DFT results

[r²SCAN] Ag2PdSnF8 [P-1]: mean atomic volume = 15.1 Å³/atom
[PBEsol] BaSr3Cu2Si4O14 [Cm]: mean atomic volume = 14.1 Å³/atom
[HSE06] Pb2RuBiO6 [P21/c] (remark: not the ground state): mean atomic volume = 14.5 Å³/atom
[r²SCAN] Zn2AlInN2O2 [Pc]: mean atomic volume = 12.4 Å³/atom
[PET-OMAD-S+D3(BJ) (machine-learned potential)] Cs4BaSrCd2As4 [I-42m]: mean atomic volume = 33.0 Å³/atom
[r²SCAN+D3(BJ)] ordered Zr0.5Ti0.5Se2 [P2/m]: mean atomic volume = 23.7 Å³/atom [experiment: volume 23.13 Å³/atom (diffraction)]
[Stillinger-Weber (force field)] ZnTe [C222] (remark: doubtful: it relaxed to a cell whose proportions differ from the given one's by over 8%): mean atomic volume = 26.8 Å³/atom [experiment: ZnTe (F-43m): volume 28.08 Å³/atom (diffraction)]
[PBEsol] Ca2MgS3 [P-3m1]: mean atomic volume = 20.6 Å³/atom
[PBEsol] BaSrRhO3 [C2/m]: mean atomic volume = 15.7 Å³/atom
[PET-OMat-S (machine-learned potential)] FeRhCo2 [I-4m2]: mean atomic volume = 12.1 Å³/atom
[PET-OMAD-S+D3(BJ) (machine-learned potential)] Bi2Sb2S3Te3 [Pm]: mean atomic volume = 27.1 Å³/atom
[PBEsol] La3RhSe2 [I4/mmm]: mean atomic volume = 26.9 Å³/atom
[EAM (force field)] TaW2Mo [Immm]: mean atomic volume = 16.3 Å³/atom
[HSE06] CdTiN2 [Pna21]: mean atomic volume = 13.9 Å³/atom
[PBEsol] ordered ZrTe0.5Se1.5 [Cm]: mean atomic volume = 21.9 Å³/atom
[HSE06] Ag2AuVSe4 [P-42m] (remark: doubtful: two programs disagree under PBEsol): mean atomic volume = 29.5 Å³/atom
[r²SCAN] Mg3HfMn2N6 [C2/m] (remark: not the ground state): mean atomic volume = 9.8 Å³/atom
[PBEsol] La2Cu3Pd3Ni4 [Cmmm]: mean atomic volume = 15.4 Å³/atom
[PET-OMat-S (machine-learned potential)] Ni2MoGe3 [Pmc21]: mean atomic volume = 14.3 Å³/atom
[vdW-DF3-opt1] Zr12O3N [P312]: mean atomic volume = 17.6 Å³/atom
[SevenNet-0 (machine-learned potential)] YCoGa [P-62m]: mean atomic volume = 17.9 Å³/atom
[PBEsol] Ni5As [C2/m]: mean atomic volume = 10.9 Å³/atom
[PBEsol] Hf3Cu4Si2 [P-62m]: mean atomic volume = 14.7 Å³/atom
[LDA] ordered Cd0.5Zn0.5S [I-42d]: mean atomic volume = 20.9 Å³/atom